Calculated properties

* HgBeGe2As4 [#82]: EV93 computed E_gap 0.46 eV
* MoZrSe4 [#8]: LDA (VWN) computed E_gap 0.00 eV
* Mn2FeIr2CoAlGa [Pmm2], 1 + 1 superlattice: HSE computed E_gap 0.00 eV
* Ti3Te2Se [R32]: WC computed E_gap 0.00 eV
* lead diselenide [#58]: HSE computed E_gap 0.98 eV
* A15 trichromium silicide: GGA-PBEsol computed E_gap 0.00 eV [expt.: band gap 0 eV (A15, metallic, no gap)]
* MoCs2I6 [#164]: r²SCAN computed E_gap 0.00 eV
* MgCdTeSe [P4mm], 2 + 2 superlattice: HSE computed E_gap 0.00 eV
* chalcopyrite magnesium silicon arsenide [#122]: HSE computed E_gap 1.81 eV [expt.: band gap 1.83 eV]
* lutetium monogermanide [#63]: r2SCAN+SOC computed E_gap 0.00 eV
* indium orthoniobate [#18]: HSEsol computed E_gap 3.75 eV
* VHfSe2S2 [#156], 4/4 superlattice: HSE06+D3(BJ) computed E_gap 0.00 eV
* Ba2MoWO8 [P2/c], 2 + 2 superlattice: HSE computed E_gap 5.55 eV
* Cu6PtPdMg4 [#166], 2/2 superlattice: vdW-DF2 computed E_gap 0.00 eV
* ordered Sc0.5Al0.5N [#26]: AM05 computed E_gap 1.63 eV
* CrVTi10 [#189], 1/1 superlattice: TM computed E_gap 0.00 eV
* ordered Ba0.5Sr0.5At2 [#164], 1/1 superlattice: DD-r2SCANH computed E_gap 4.79 eV
* Sn3InAlSr2 [#12], 2/2 superlattice: r²SCAN computed E_gap 0.00 eV
* rocksalt zinc telluride: r²SCAN computed E_gap 0.00 eV [expt.: ZnTe (F-43m): band gap 2.26 eV (bulk)]
* Pt5IrWMo [#8], 2/2 superlattice: LDA computed E_gap 0.00 eV
* Sr2Y2O4IBr [P4mm], 1 + 1 superlattice: r²SCAN computed E_gap 2.99 eV
* bcc chromium metal: LDA computed E_gap 0.00 eV [expt.: band gap 0 eV (bcc, a metal, no gap)]
* PbInNi4La2 [#25], 1/1 superlattice: r²SCAN computed E_gap 0.00 eV
* germanium oxide [#141]: PBE0@PBE computed E_gap 4.92 eV [expt.: GeO2 (rutile, P42/mnm): band gap 4.68 eV (10 K, optical absorption)]